Computed values

Calculations on C26H18Se2 (space group #2) (under 1 GPa) with r²SCAN yield a computed smallest direct gap of 2.017 eV. Calculations on Cu3CaO4 (space group #65) with r²SCAN yield a formation energy of -1.33 eV per atom. Calculations on TiWS3Se (space group P3m1) with r2SCAN+D3(BJ) yield a computed band gap of 0.00 eV. With r²SCAN, we obtain for NiNb2 (space group #129) a computed band gap of 0.00 eV. With MACE-MPA-0 (machine-learned potential), we obtain for HfCoMnSi2 (space group #119) (remark: doubtful: it relaxed to a cell whose proportions differ from the given one's by over 8%) an elastic constant C44 of 95.04 GPa, a Poisson's ratio (Hill average) of 0.284, a longitudinal speed of sound in a polycrystal of 5.753 km/s, a transverse speed of sound in a polycrystal of 3.161 km/s and an elastic Debye temperature of 435.9 K. Calculations on V4Cu3SrO12 (space group #12) with PBE+U yield a lattice constant a of 10.51 Å, a lattice constant b of 7.415 Å, a lattice constant c of 7.452 Å and a β of the conventional cell of 134.7 °. With HSE, we obtain for Al3NiNb2 (space group #166) a formation energy of -0.57 eV per atom. Calculations on V2Pd (space group Cmmm) with GGA-PBEsol yield a density of states within about 0.4 eV of the Fermi level of 1.191 states/eV per atom and an energy relative to the Fmmm order of 85.29 meV/atom. With GGA-PBEsol, we obtain for GaMg5Ag4 (space group #123) a formation energy of -0.22 eV per atom. With GGA-PBEsol, we obtain for In2Cu2MgS5 (space group #8) an energy relative to the Cm order of 50.46 meV/atom. Calculations on zinc-blende mercury monoxide with rev-vdW-DF2 (remark: doubtful) yield an energy relative to the Pnma structure of 133.5 meV/atom. With SevenNet-0 (machine-learned potential), we obtain for potassium tellurate(VI) (space group #139) a volume of 15.7 Å³ per atom. When K2TeO4 (Pnma) is measured, the volume is 18.52 Å³/atom (diffraction). With GGA-PBEsol, we obtain for Fe5Hf (space group #216) ((001)-plane biaxial strain: +1%) a density of 10.05 g/cm³, a mean distance to the nearest neighbour of 2.485 Å, a shortest distance from Hf to its first shell of neighbours of 2.763 Å, a longest distance from Hf to its first shell of neighbours of 2.907 Å and a strain normal to the (001) plane of -0.917 %. With r²SCAN, we obtain for GaTi3Mn2S8 (space group #166) (remark: not the ground state; doubtful) a formation energy of -1.31 eV per atom. Calculations on Au2HPSe4 (space group P1) with r²SCAN yield a formation energy of -0.04 eV per atom. Calculations on AgCu2Au (space group #119) with WC yield a density of states within about 0.2 eV of the Fermi level of 0.269 states/eV per atom and a mean Fermi velocity of 11.81 10⁵ m/s. Calculations on Cd4MgTe5 (space group #160) with GGA-PBEsol yield a formation energy of -0.47 eV per atom. With rev-vdW-DF2, we obtain for Pd2CuSn (space group P4/mmm) a density of states within about 0.2 eV of the Fermi level of 0.404 states/eV per atom, a mean Fermi velocity of 6.633 10⁵ m/s, a shear modulus (Hill average) of 43.96 GPa, a Young's modulus (Hill average) of 119.2 GPa, an elastic constant C11 of 176.9 GPa and an elastic constant C12 of 115.1 GPa. Calculations on W2NbS8 (space group #164) with PBEsol+DMFT yield a largest lasting moment of a d shell in the paramagnet of 0.352 μB, a largest instantaneous moment of a d shell of 1.711 μB and a mass enhancement of the quasiparticles of 1.165. With r2SCAN+D3(BJ), we obtain for C11H15AgCl2N2O2 (space group #1) a formation energy of -0.24 eV per atom. Calculations on SnZnCu2S2Se2 (space group #1) (ordered, space group P1, 50% unlike pairs) with GGA-PBEsol yield an energy relative to the C2 order of 4.137 meV/atom. With PBEsol+SOC, we obtain for AgNiB2Cl8 (space group #164) a largest spin moment on one atom of 0.893 μB and a largest orbital moment on one atom, in size of 0.246 μB. With r²SCAN, we obtain for NbCoPtAl (space group F-43m) a volume of 14.8 Å³ per atom. Calculations on Zn2Be2TeS3 (space group #8) with MACE-MPA-0 (machine-learned potential) yield a formation energy of -0.66 eV per atom.